{"formula": "orthorhombic SrCaPb", "sg": "Pnma, no. 62", "measured": "a = 8.509, b = 5.189, c = 9.74 Å (single crystal, single-crystal X-ray diffraction, on the paper's own axes)", "xc": "DFT-r2SCAN", "cell length a [Å]": 8.515, "lattice constant b [Å]": 5.212, "c [Å]": 9.659}
{"formula": "tetragonal InBi", "sg": "P4/nmm, no. 129", "xc": "DFT-r2SCAN", "remark": "doubtful: it relaxed to a cell whose proportions differ from the given one's by over 8%", "calculated energy gap [eV]": 0.00}
{"formula": "monoclinic ZrMoSe₄", "sg": "Cm, no. 8", "case": "two-dimensional crystal, 1 monolayer", "xc": "HSE06+D3(BJ)", "remark": "doubtful: it includes the strain energy of another functional's geometry", "E_f [eV per atom]": -0.83}
{"formula": "Fe7Co", "sg": "I4/mmm", "case": "neutral Co vacancy, 32-atom cell, Co-rich", "xc": "SevenNet-0 (machine-learned potential)", "energy of formation [eV]": 1.48}